DFT results

| Compound | Space group | Case | Theory | Remark | Result | measured |
|---|---|---|---|---|---|---|
| EuF2 | No. 225 | - | SevenNet-l3i5 (machine-learned potential) | - | V/N 16.9 Å³/atom | volume = 16.23 Å³/atom (diffraction) |
| Mn2VPO7 | Cm | - | WC | doubtful: it includes the strain energy of another functional's geometry | ΔH_f -2.22 eV per atom | - |
| BiTlSeTe | No. 160 | arsenic at the tellurium position, substitution level 1/7 | PBEsol | - | unit-cell parameter a 4.346 Å; c 22.45 Å; average distance from the dopant site to its 6 nearest neighbors 3.056 Å; relative change in volume per atom -3.122 % | - |
| LiNa7B4O10 | No. 1 | - | PBE0@PBE | - | calculated E_g 6.15 eV | - |
| MgBeO2 | P3m1 | (11-20) surface, 4.5 Å film | PBEsol | - | mean nearest-neighbour distance 1.661 Å; height difference between the highest and lowest nuclei in the film 3.209 Å; min. internuclear distance 1.530 Å | - |
| BiSbSe3 | No. 160 | - | PBE+D3(BJ) | - | V/N 27.2 Å³/atom | - |
| Ga2InSc3N6 | No. 8 | neutral nitrogen vacancy (site 2 of 6), 24-site supercell, all Δμ = 0 relative to the elemental phases | PBEsol | - | energy of formation 2.01 eV | - |
| ZrRbCsF6 | No. 156 | - | PW91 | - | v_t (polycrystal) 1.758 km s⁻¹; Debye temperature (elastic) 220.5 K | - |
| Sb2Te3 | - | sheet | HSE06 | - | electron affinity 4.34 eV | - |
| AgBP2S6 | No. 5 | - | PBEsol | - | effective mass of electrons 0.94 m_e | - |
| ordered GaSb0.25As0.75 | No. 215 | - | PBEsol | - | incompressibility 63 GPa | - |
| Sn2ZnMgO6 | No. 146 | - | MACE-MPA-0 (machine-learned potential) | - | incompressibility 146 GPa | - |
| TaSiC2 | No. 156 | neutral silicon vacancy (site 2 of 3), 36-site supercell, all Δμ = 0 relative to the elemental phases | AM05 | doubtful: it includes the strain energy of another functional's geometry | energy of formation 6.23 eV | - |
| 3R-MoSSe | No. 160 | two-dimensional crystal, 1L | PBE+D3(BJ) | doubtful | electron affinity 3.58 eV | - |
| Ca2Au2Pb | P4/mbm | (100) surface, 11.9 Å film | r2SCAN | doubtful: it includes the strain energy of another functional's geometry | surface formation energy 0.85 J m⁻² | - |
| Cu6Br2FI3 | P31m | - | PBEsol | doubtful: the cell and its end members may not have kept one structure | mixing enthalpy with respect to P3m1 Cu2BrI and P3m1 Cu2FI 17.89 meV atom⁻¹ | - |